According to r²SCAN, rock-salt MgS (Fm-3m) has a mean atomic volume of 17.5 Å3/atom. As measured, it has a volume of 17.61 Å³/atom (diffraction).
According to HSE06, cubic CsCuTeSe3 (P213) has a computed band gap of 2.26 eV.
According to GGA-PBEsol, tetragonal W5Ge3 (I4/mcm) has a mean atomic volume of 15.2 Å3/atom.
At the r²SCAN level, the (102) face of tetragonal Ba2Pd (I41/amd) shows a surface energy σ of 0.43 J m-2.